Simulation summary

At the AM05 level, Hf2WAl3 (R-3m) shows a volume of 17.1 Å³ per atom. At the PET-OMAD-S (machine-learned potential) level, MgAl2Se4 (I-42m) shows a volume of 24.6 Å³ per atom. At the TM level, HfTiMoPt (P4mm) shows a formation energy of -0.58 eV per atom. According to DFT (r2SCAN), Be2SnSiAs4 (I-4) has a volume of 20.6 Å³ per atom. At the DFT (PBEsol) level, Sn3As2Se3S3 (P1) shows a formation energy of -0.25 eV per atom. According to hybrid DFT (HSE06), Hg2Mg2Se3Te (P-4m2) (+0.8% (100) biaxial strain) (remark: without LO-TO splitting) has a highest zone-center phonon of 293 cm⁻¹. According to AM05, KSnAlF6 (P1) has a volume of 14.8 Å³ per atom. At the PET-OMAD-S (machine-learned potential) level, AlScIn2N4 (I4/mmm) (under 8 GPa pressure) (remark: without LO-TO splitting) shows a highest zone-center phonon of 632 cm⁻¹. In the lab, TaAs (I41md) shows a highest zone-centre phonon of 260.9 cm⁻¹ (non-centrosymmetric body-centred tetragonal, single crystal, 300 K, polarized Raman scattering). At the vdW-DF2 level, tantalum arsenide (I41md) (remark: without LO-TO splitting) shows a highest zone-center phonon of 234 cm⁻¹. At the DFT (PBEsol) level, Hf2Ti3NbN6 (P-6m2) shows a lowest optical phonon at the zone centre (negative if imaginary) of 69.47 cm⁻¹, a resistivity from phonons at 300 K (in the basal plane) of 58.97 μΩ cm, a resistivity from phonons at 300 K (along c) of 22.30 μΩ cm, an electron-phonon coupling constant λ of 0.436 and an electrons' mean free path at 300 K of 5.176 nm. In experiments on unstrained Bi (R-3m), the smallest direct gap is 0.01 eV (0 K, L-point gap of a semimetal, indirect band overlap). According to HSE12s, rhombohedral Bi (R-3m) (+3% uniaxial strain along [1-100]) has a theoretical band gap of 0.00 eV. At the hybrid DFT (HSE06) level, La7Al (Fm-3m) shows a density of states within about 0.2 eV of the Fermi level of 0.978 states/eV per atom. At the AM05 level, LaAsTe (P4/nmm) shows a density of states within about 0.2 eV of the Fermi level of 0.349 states/eV per atom. At the GLLB-SC level, Ba2HfS4 (I4/mmm) (-1.5% biaxial strain in the (001) plane) shows a theoretical smallest direct gap of 2.064 eV. When unstrained PdSe2 (orthorhombic puckered pentagonal layered, Pbca) is measured, the highest zone-centre phonon is 271.5 cm⁻¹ (300 K, Raman). At the DFT (PBEsol) level, 1T-palladium diselenide (under +2.25% shear between [0001] and [1-100]) (remark: without LO-TO splitting) shows a highest zone-center phonon of 226 cm⁻¹. According to DFT (PBEsol), Pt3RhCu2Al6 (I4mm) ((001)-plane biaxial strain: +2%, cell clamped out of plane) has a lowest optical phonon at the zone centre (negative if imaginary) of 31.11 cm⁻¹. At the MS2 level, BaCd2AgGe (I4mm) shows a density of states within about 0.2 eV of the Fermi level of 0.369 states/eV per atom. At the DFT (PBEsol) level, LaYAl2 (Amm2) shows a volume of 26.7 Å³ per atom. At the hybrid DFT (HSE06) level, MgPtSi (F-43m) shows a formation energy of -0.63 eV per atom. According to DFT (PBEsol), NbC (Cmcm) (remark: without LO-TO splitting) has a highest zone-center phonon of 593 cm⁻¹. According to hybrid DFT (HSE06), HfGeS4 (I41/a) has a theoretical smallest direct gap of 1.454 eV. According to hybrid DFT (HSE06), inverse perovskite Ca3SnO has a theoretical smallest direct gap of 0.392 eV. According to DFT (PBEsol), BaZrAsPO8 (Cm) (-2.4% (001) biaxial strain) has an energy relative to the unstrained cell of 6.431 meV/atom and a mean in-plane stress, positive in tension of -2.830 GPa. At the DFT (LDA) level, Rb3VSe4 (I-43m) (remark: without LO-TO splitting) shows a highest zone-center phonon of 369 cm⁻¹.